Calculated properties

As₂Ca₁₀S₇ (space group P2₁/c, No. 14) by r2SCAN => formation enthalpy -2.16 eV/atom
KN₁₂Si₆W₃ (space group P6̄2m, No. 189) by r2SCAN => atomic volume 13.9 Å^3/atom
Al₁₃AsP₁₀S₃(101̄0) surface (space group P3, No. 143) by r²SCAN+rVV10 => specific surface energy 0.99 J m⁻²
B₃Ba₃FO₉Zn₂ (space group Pnma, No. 62) by an estimate of Ce³⁺'s light (PBEsol ΔSCF and a learned potential's force constants, scaled to measurement) (remark: in a strongly distorted host) => estimated Ce³⁺ 5d→4f emission energy 3.12 eV
MnNi₄Zr(111) surface (space group F4̄3m, No. 216) by RPBE => adsorption energy of intact N₂ (RPBE) -0.41 eV
pyrochlore O₇Y₂Zr₂ by r2SCAN => r2SCAN electronic dielectric constant 4.37
ScNi2P2 (space group P-3m1), interstitial H by r2SCAN => Eb of one added H atom -0.67 eV, ΔV on adding one H atom 3.4 Å^3, change in total cell magnetisation on addition of one hydrogen atom 0.00 μ_B
GaAsSe (space group Pnma) by r2SCAN => shear modulus of elasticity 11 GPa, E-modulus 27 GPa